DFT results

We ran HSE06 on ordered AgSn0.5Ge0.5SiP3 (P1) (ordered P1 structure with 43% unlike-atom pairs) and found that its calculated band gap is 0.5 eV.
When ScZrFeGe2 (C2/m) is calculated with PBEsol, the volume is 16 Å³/atom.
We ran PBEsol on IrCoCu2Al6 (P3m1) (+4.5% shear strain between [0001] and [1-100]) and found that its density of states within about 0.2 eV of the Fermi level is 0.265 states/eV per atom, its energy relative to the unstrained cell is 7.730 meV/atom and its shear stress is 3.689 GPa.
When Sn2ZrPbO6 (P4mm) is calculated with SCAN, the calculated band gap is 2.1 eV.
When MnFeCoPt (I-4m2) is calculated with PBEsol (remark: not the ground state), the density of states within about 0.2 eV of the Fermi level is 1.241 states/eV per atom, the mean Fermi velocity is 2.810 10⁵ m/s, the spin polarisation near the Fermi level is 34.68 %, the shear modulus (Hill average) is 134.8 GPa, the Young's modulus (Hill average) is 341.3 GPa and the elastic constant C11 is 338.3 GPa.
When GdFeO3-type LaTiO3 (shear strain of +2.25% between the [010] and [001] directions) is calculated with PBEsol, the density of states within about 0.4 eV of the Fermi level is 0.456 states/eV per atom, the energy relative to the unstrained cell is 1.355 meV/atom and the shear stress is 1.617 GPa.
We ran GFN1-xTB (tight binding) on SnSi2 (Pm) and found that its volume is 25 Å³/atom.
When Nb3Mo2Ru5 (P4/mmm) is calculated with PBEsol, the volume is 15 Å³/atom.
When KOsOBr4 (C2/m) (under uniaxial strain of -2.4% in the [001] direction) is calculated with rev-vdW-DF2, the volume is 25 Å³/atom.
We ran HSE06 on ScPb2TaO6 (I4/m) and found that its lattice constant a is 5.708 Å, its lattice constant c is 8.189 Å, its density is 9.165 g/cm³ and its mean distance to the nearest neighbour is 2.131 Å.
When TiMn2Pt (P4/mmm) (spin-parallel state) is calculated with vdW-DF-cx, the calculated band gap is 0.0 eV.
When Nb4W (I4/m) is calculated with HSE06, the density of states within about 0.2 eV of the Fermi level is 1.007 states/eV per atom.
We ran MACE-MPA-0 (machine-learned potential) on TlAlW2O8 (P-3m1) and found that its volume is 18 Å³/atom.
We ran v2-sregTM on NbMoCu2Al4 (C2) and found that its density of states within about 0.4 eV of the Fermi level is 0.609 states/eV per atom.
When C14H8CuN6O2 (P-1) (external pressure of 3 GPa) is calculated with r2SCAN, the largest spin moment on one atom is 0.553 μB.
When Ag3Pd3Sn2 (R3m) (shear strain of +6.75% between the [0001] and [1-100] directions) is calculated with MACE-MPA-0 (machine-learned potential), the energy relative to the unstrained cell is 4.308 meV/atom and the shear stress is 1.160 GPa.
We ran PBEsol on CaIrInSn (Cmc21) (external pressure of 2 GPa) and found that its volume is 21 Å³/atom.
We ran rVV10 on LaAg2InO2Se2 (P4mm) (remark: doubtful: it includes the strain energy of another functional's geometry) and found that its energy of formation is -1.3 eV/atom.
We ran r2SCAN+rVV10 on Au3Ag4Co2In3 (P3m1) and found that its calculated band gap is 0.0 eV.
We ran HISS on RhAg7 (Fm-3m) and found that its density of states within about 0.4 eV of the Fermi level is 0.276 states/eV per atom.
When Ru2NiAl (P4/mmm) is calculated with r2SCAN, the density of states within about 0.2 eV of the Fermi level is 0.786 states/eV per atom, the mean Fermi velocity is 3.931 10⁵ m/s, the shear modulus (Hill average) is 127.0 GPa, the Young's modulus (Hill average) is 325.4 GPa, the elastic constant C11 is 459.9 GPa and the elastic constant C12 is 85.11 GPa.
When Ba3RuS6 (R-3c) is calculated with AM05, the density of states within about 0.4 eV of the Fermi level is 0.905 states/eV per atom.
We ran r2SCAN on CaZr2Pt3 (P4/mmm) and found that its volume is 20 Å³/atom.
We ran MACE-MPA-0+D3(BJ) (machine-learned potential) on ScBiO3 (Cc) (-0.75% uniaxial strain along [001]) and found that its volume is 14 Å³/atom. Measurements on unstrained ScBiO3 (C2) find a volume of 13.73 Å³/atom (diffraction).
When MgHg3Te4 (Amm2) is calculated with r2SCAN (remark: doubtful: the gap is so narrow that the bands may be crossed or inverted), the calculated band gap is 0.1 eV.
When MgAl2Se4 (Ima2) (C2 ordering) is calculated with LDA (remark: doubtful: it includes the strain energy of another functional's geometry), the energy relative to the P-42m order is 27.27 meV/atom.
We ran HSE06 on MgSnN2O8 (C2/m) and found that its volume is 10 Å³/atom.
We ran SevenNet-l3i5 (machine-learned potential) on Sr4N2HBr (R-3m) and found that its shear modulus (Hill average) is 23.88 GPa, its Young's modulus (Hill average) is 60.61 GPa, its elastic constant C11 is 86.91 GPa, its elastic constant C12 is 35.34 GPa, its elastic constant C13 is 21.39 GPa and its elastic constant C33 is 69.52 GPa.
We ran mBEEF on Co6BSiGe (P-6) (spins ferromagnetic) and found that its net moment is 0.8 μB/atom.
When Zr3TaGa2C2 (P-3m1) is calculated with PET-OMat-S (machine-learned potential) (remark: without LO-TO splitting), the top optical phonon is 604 cm-1.
We ran r2SCAN on InBi (P21/m) (remark: doubtful) and found that its energy relative to the P2/m order with 50% unlike pairs is 12.58 meV/atom.
We ran r2SCAN on Na2Sc2As2O (I4/mmm) (+3.6% uniaxial strain along [001]) and found that its lattice constant a is 4.285 Å, its lattice constant c is 15.67 Å, its density is 3.484 g/cm³, its mean distance to the nearest neighbour is 2.535 Å, its shortest distance from Sc to its first shell of neighbours is 2.142 Å and its longest distance from Sc to its first shell of neighbours is 2.142 Å.